DFT results

[r2SCAN meta-GGA] AuCdAs (space group P3m1): volume = 21.4 Å³/atom
[HSE06 hybrid DFT] IrSnTe (space group P2_1/c): calculated smallest direct gap = 0.888 eV
[DFT-LDA] ScGaSb2Te6 (space group R3m): formation energy = -0.40 eV/atom
[r2SCAN meta-GGA] CoPt4 (space group I4/m): formation energy = -0.08 eV/atom
[r2SCAN meta-GGA] titanite-type CaSi2O5 (space group C2/c): formation energy = -3.12 eV/atom [measured: CaSi2O5 (P-1): formation enthalpy = -2483 kJ/mol, or -3.217 eV per atom (by high-temperature oxide melt calorimetry)]
[r2SCAN-L] rocksalt titanium mononitride: volume = 9.5 Å³/atom [measured: volume = 9.51 Å³/atom (diffraction)]
[WC] zincblende gallium(III) nitride (space group F-43m): calculated band gap = 1.59 eV [measured: band gap = 3.27 eV (zinc-blende, approximate value)]
[OFR2] Hf2PdAl3 (space group R-3m), on the lattice of Hf2NiAl3: density of states within about 0.2 eV of the Fermi level = 0.815 states/eV per atom
[HISS+SOC] Mg2Cd3HgS6 (space group P3m1): calculated band gap = 2.30 eV
[MS1] RbPBr6 (space group C2/m), biaxially strained by +3% in the (001) plane: energy relative to the unstrained cell = 1.176 meV/atom, mean in-plane stress, positive in tension = 0.207 GPa
[r2SCAN meta-GGA] CsHF (space group C2/m), at 4.5 GPa: lattice constant a = 5.559 Å, lattice constant b = 5.559 Å, lattice constant c = 7.612 Å, density = 4.623 g/cm³, mean distance to the nearest neighbour = 1.858 Å, change in volume = -22.27 %
[r2SCAN+SOC] LaPdGa (space group P-6m2): calculated band gap = 0.00 eV
[optB88-vdW] BaCa2LaAu (space group P4/mmm) (remark: doubtful: it includes the strain energy of another functional's geometry): formation energy = -0.31 eV/atom
[r2SCAN0] 4H-germanium (space group P6_3/mmc), uniaxial [11-20] strain of -2.4%, laterally clamped: calculated smallest direct gap = 1.460 eV
[WC] ordered Mg0.625Hg0.375S (space group P3m1): electron effective mass = 0.16 m_e
[r2SCAN meta-GGA] MgAl2B6 (space group P6/mmm): resistivity from phonons at 300 K (in the basal plane) = 3.376 μΩ cm, resistivity from phonons at 300 K (along c) = 2.126 μΩ cm, electron-phonon coupling constant λ = 0.255, electrons' mean free path at 300 K = 49.80 nm
[optB86b-vdW] VMnAl2 (space group F-43m): bulk modulus = 172 GPa
[HSEsol] kesterite Ag2ZnSnTe4, biaxially strained by +1.5% in the (001) plane: volume = 31.4 Å³/atom
[DFT (PBEsol)] BiSbOS2 (space group Ima2), using the YBiOS2 cell parameters: mean distance to the nearest neighbour = 2.414 Å, mean distance from the Sb site to its 2 nearest neighbours = 2.218 Å
[DSH] orthorhombic InS (space group Pnnm): calculated smallest direct gap = 2.398 eV [measured: smallest direct gap = 2.58 eV (orthorhombic, single crystal, 10 K, optical absorption)]
[PET-MAD-S 1.6 (machine-learned potential)] LaYPtGe (space group Amm2): volume = 24.5 Å³/atom
[r2SCAN meta-GGA] karelianite (vanadium(III) oxide), uniaxial [0001] strain of +2.4%, laterally clamped: magnetic moment = 0.80 μB/atom
[HSE06 hybrid DFT] Nb4Au3 (space group P6/mmm): shear modulus (Hill average) = 65.50 GPa, Young's modulus (Hill average) = 176.3 GPa, elastic constant C11 = 275.1 GPa, elastic constant C12 = 188.4 GPa, elastic constant C13 = 116.8 GPa, elastic constant C33 = 321.2 GPa
[AM05] SrZn3O4 (space group Pm-3m): lowest optical phonon at the zone centre (negative if imaginary) = -188.9 cm⁻¹